Calculated properties

- Ca2Fe2O5 (space group Pnma): r2SCAN+D4 lattice parameter a 5.415 angstrom, lattice parameter b 14.651 angstrom, unit-cell parameter c 5.560 angstrom; vs measured: a = 5.425, b = 14.769, c = 5.598 Å (diffraction, on the paper's own axes)
- orthorhombic LaFeO3, r2SCAN+U relaxed structure: B3LYP computed direct band gap 3.57 eV
- aragonite CaCO3 (space group Pnma): r2SCANh lattice parameter a 5.689 angstrom, lattice parameter b 4.946 angstrom, unit-cell parameter c 7.935 angstrom; vs measured: a = 5.739, b = 4.962, c = 7.971 Å (diffraction, on the paper's own axes)
- NaCl-type TmAs: r2SCAN+D3 V/N 23.0 Å^3/atom; vs measured: volume 23.28 Å³/atom (diffraction)